Calculations on B2Ba2CdO6 (C2/m) (under uniaxial strain of +1% in the [010] direction) with DFT-PBEsol yield an E_strained − E_unstrained of 0.665 meV/atom and a uniaxial tensile stress (negative in compression) of 1.593 GPa.

With DFT (LDA), we obtain for MgMnSi (P4/nmm) (remark: not the ground state) a magnetic moment of 0.56 μ_B/atom.

Calculations on Ag3In (Pmm2) with DFT (LDA) (remark: doubtful: the cells may differ in a second way, such as a distortion that only some of them made, so their differences needn't come from the stated change) yield a ⟨vF⟩ of 10.38 10⁵ m/s.

With DFT-PBEsol, we obtain for ordered Ba2Si0.5Ge0.5S2Se2 (Pm) a total (electronic + ionic) dielectric constant of 12.4.

With DFT-PBEsol, we obtain for ordered Hf0.5Zr1.5CAs (P3m1) a modulus of rigidity (Hill average) of 87.58 GPa, a VRH Young's modulus of 225.0 GPa, an elastic constant C11 of 238.8 GPa, an elastic constant C12 of 121.8 GPa, an elastic constant C13 of 140.3 GPa and an elastic constant C33 of 298.4 GPa.

Calculations on FeGa (Cmcm) with DFT (LDA) (remark: not the ground state) yield a D(E) averaged from about 0.2 eV below to about 0.2 eV above EF of 0.989 states/eV per atom, a ⟨vF⟩ of 2.479 10⁵ m/s, a DOS spin polarization near EF of -56.99 % and a maximum local spin moment of 1.861 μ_B.

Calculations on FeMgNNi2 (P4/mmm) with hybrid DFT (HSE06) yield a magnetic moment of 0.57 μ_B/atom.

Calculations on GeHfO8Si2 (Immm) with PET-MAD-S 1.6+D3(BJ) (machine-learned potential) yield a mean atomic volume of 9.3 Å^3/atom.

With DFT-PBEsol, we obtain for Ca3La3As2PS3 (Cm) (remark: doubtful) a me* of 0.30 m_0.

With BLYP, we obtain for Cs2PbTe4Zn2 (C2/m) (remark: doubtful: it includes the strain energy of another functional's geometry) an enthalpy of formation of -0.69 eV per atom.

Experiment gives YOF (R-3m) a band gap of 7.2 eV (powder). Calculations on tetragonal YOF (P4/nmm) with CAM-B3LYP yield a calculated minimum direct band gap of 9.914 eV.

With DFT (LDA), we obtain for Hg4STeSe2 (Cm) (remark: doubtful: it includes the strain energy of another functional's geometry) a ΔH_mix relative to Hg4SSe3 (Cm) and Hg4STe3 (Cm) of 7.840 meV/atom.